Simulation summary

yttrium scandium gallium nitride YSc2GaN4 (R3m) / PET-OMAD-S (machine-learned potential) / elastic constant C44: 79.94 GPa / Poisson's ratio (Voigt–Reuss–Hill average): 0.295 / longitudinal sound speed in the polycrystalline material: 7.504 km/s / transverse sound velocity v_t of the polycrystalline aggregate: 4.048 km/s / Θ_D (elastic): 596.7 K
HfNb2C2Si (P3m1) / MACE-MPA-0 (machine-learned potential) / elastic constant C44: 81.38 GPa
Al4P3As (P-4m2) / GFN1-xTB (tight binding) / elastic constant C44: 46.29 GPa / Poisson's ratio (Voigt–Reuss–Hill average): 0.282 / Vickers hardness H_V from an empirical formula: 5.355 GPa / longitudinal sound speed in the polycrystalline material: 6.617 km/s / transverse sound velocity v_t of the polycrystalline aggregate: 3.647 km/s / Θ_D (elastic): 435.4 K
PbLi2TeO6 (R3) / SevenNet-l3i5 (machine-learned potential) / elastic constant C44: 64.89 GPa / Poisson's ratio (Voigt–Reuss–Hill average): 0.244 / longitudinal sound speed in the polycrystalline material: 5.263 km/s / transverse sound velocity v_t of the polycrystalline aggregate: 3.061 km/s / Θ_D (elastic): 448.8 K
manganese selenide MnSe2 (Fd-3m) / PBE / elastic constant C44: 17.81 GPa / highest spin magnetic moment among all atomic sites: 2.921 μB [observed: MnSe2 (pyrite, Pa-3): ordered moment = 5 μB (for Mn)]
Al2PAs (R3m) / PET-OMat-S+D3(BJ) (machine-learned potential) / elastic constant C44: 37.59 GPa / Poisson's ratio (Voigt–Reuss–Hill average): 0.277 / Vickers hardness H_V from an empirical formula: 6.434 GPa / longitudinal sound speed in the polycrystalline material: 6.681 km/s / transverse sound velocity v_t of the polycrystalline aggregate: 3.712 km/s / Θ_D (elastic): 442.9 K
indium nitride InN / optB88-vdW (remark: doubtful) / elastic constant C44: 45.03 GPa / Poisson's ratio (Voigt–Reuss–Hill average): 0.318 / Vickers hardness H_V from an empirical formula: 7.765 GPa / longitudinal sound speed in the polycrystalline material: 5.368 km/s / transverse sound velocity v_t of the polycrystalline aggregate: 2.772 km/s / Θ_D (elastic): 366.8 K [observed: nanoindentation hardness = 8.8 GPa (295 K, nanoindentation on the basal faces), Debye temperature = 660 K (calorimetric, fit over narrow temperature range, heat capacity Debye fit); InN (P63mc): C44 = 55 GPa (film, grazing-incidence inelastic x-ray scattering)]
indium gallium sulfide InGaS3 (P6_3/mmc) / PBE / elastic constant C44: 34.88 GPa
Ta2WVP4 (P3m1) / SevenNet-l3i5 (machine-learned potential) / elastic constant C44: 141.1 GPa
magnesium zinc sulfide Mg4ZnS5 (I4/m) / MACE-MPA-0 (machine-learned potential) / elastic constant C44: 50.81 GPa / Poisson's ratio (Voigt–Reuss–Hill average): 0.238 / longitudinal sound speed in the polycrystalline material: 6.631 km/s / transverse sound velocity v_t of the polycrystalline aggregate: 3.887 km/s / Θ_D (elastic): 494.1 K
Al2CS (P3m1), lattice fixed to that of Ga2CS / PET-OMat-S (machine-learned potential) / elastic constant C44: 36.27 GPa / Poisson's ratio (Voigt–Reuss–Hill average): 0.161 / longitudinal sound speed in the polycrystalline material: 7.161 km/s / transverse sound velocity v_t of the polycrystalline aggregate: 4.550 km/s / Θ_D (elastic): 585.0 K
SbRuFe2O6 (R3) / SevenNet-l3i5 (machine-learned potential) / elastic constant C44: 68.26 GPa